phonons alone in r2SCAN, at 300 K gives ThSi2 (P6/mmm) a r2SCAN electron mean free path at 300 K of 9.4 nm.
r2SCAN, of the electrons alone, at long wavelengths predicts that Rb2PdI2Br4 (I4/mmm) has a linear birefringence of 2.254 and an index of refraction (n) of 3.157.
DD-r2SCANH with spin-orbit coupling predicts that Ba2CaWO6 (Fm-3m) has a calculated band gap of 5.20 eV. Measurements on Ba2CaWO6 (I4/m) find an optical gap of 3.6 eV (at room temperature, from the onset of optical absorption).
DFT-r2SCAN predicts that NaBiTi2O6 (P1) has a net magnetic moment μ of 0.00 Bohr magnetons per atom.